First-principles data

1. orthorhombic La3AsN [Cmcm]: r²SCAN computed band gap 0.00 eV
2. triclinic Ta7BiSr12O32 [P1]: HSE computed band gap 3.68 eV
3. SiTeS [P21/c]: HSE06+D3 computed band gap 2.50 eV
4. tetragonal SnOs2Sc4BaGe [P4/nmm]: r²SCAN computed band gap 0.00 eV
5. orthorhombic Sr4Li4Sb3As [Pmn21]: HSE computed band gap 1.29 eV
6. WC-type niobium mononitride: HSE computed band gap 0.00 eV [experimental value: NbN (Fm-3m): band gap = 0 eV (a metal, no gap)]
7. Zn8Ge3SiO16 [P-4m2]: HSEsol computed band gap 3.78 eV
8. tetragonal SnPt3HfSc2Sb2 [I-4m2]: HSE computed band gap 1.02 eV